DFT-HSE06 run on InGaS2, sheet finished: theoretical energy gap = 3.10 eV
DFT-r2SCAN run on CsCl-type KBr finished: theoretical energy gap = 4.60 eV [measured: KBr (NaCl structure, Fm-3m): band gap = 7.5 eV (approximate value)]
rSCAN run on KTaO3 (R-3) finished: theoretical energy gap = 4.62 eV [measured: KTaO3 (perovskite, Pm-3m): band gap = 3.6 eV]
HSE06@PBE run on InSe (R3m), sheet, 3 layers finished: theoretical energy gap = 1.38 eV [measured: InSe (layered, R3m): optical gap = 1.73 eV (few layers, 3 layers, 8 K, photoluminescence)]
DFT (LDA) run on CsCl-type RbBr (Pm-3m) finished: theoretical energy gap = 4.11 eV [measured: RbBr (Fm-3m): band gap = 7.2 eV]
vdW-DF run on rhombohedral LaCo2Ge (R-3m), (11-20) surface, 4.0 Å thin film finished: theoretical energy gap = 0.00 eV
B3LYP run on cubic In4P3Sb (P-43m) finished: theoretical energy gap = 1.02 eV
DFT-HSE06 run on 2H-WSSe, sheet, 1-layer finished: theoretical energy gap = 2.31 eV [measured: WSSe (P3m1): optical gap = 1.9 eV (film, 1 layer, 0 K, photoluminescence)]
PBE0@PBE run on Si2N2O (Cmc21), (010) surface, 11.1 Å film finished: theoretical energy gap = 5.28 eV
DFT-PBE run on monoclinic PdAu3 (C2/m) finished: theoretical energy gap = 0.00 eV
DFT-PBE run on PdSe2 (Pa-3), (100) surface, 12.4 Å film finished: theoretical energy gap = 0.00 eV [measured: bulk PdSe2 (layered pentagonal, Pbca): band gap = 0.5 eV (optical transmission and reflection)]
DFT-r2SCAN run on monoclinic HfGeSi2O8 (C2) finished: theoretical energy gap = 4.99 eV
HSE06@PBE run on hexagonal CdTe, (11-20) surface, 7.0 Å thin film finished: theoretical energy gap = 2.41 eV [measured: CdTe (P63mc): band gap = 1.47 eV (film, UV-Vis absorption)]
DFT-PBE run on tetragonal GaAl2PAs2 (I-4m2) finished: theoretical energy gap = 1.30 eV
DFT-PBEsol run on rhombohedral CuZn (R-3m), (10-10) surface, 5.3 Å thin film finished: theoretical energy gap = 0.00 eV [measured: bulk CuZn (Pm-3m): band gap = 0 eV (metallic, no gap)]
revPBE run on monoclinic WMoSi4 (C2/m), (100) surface, 11.7 Å thin film finished: theoretical energy gap = 0.00 eV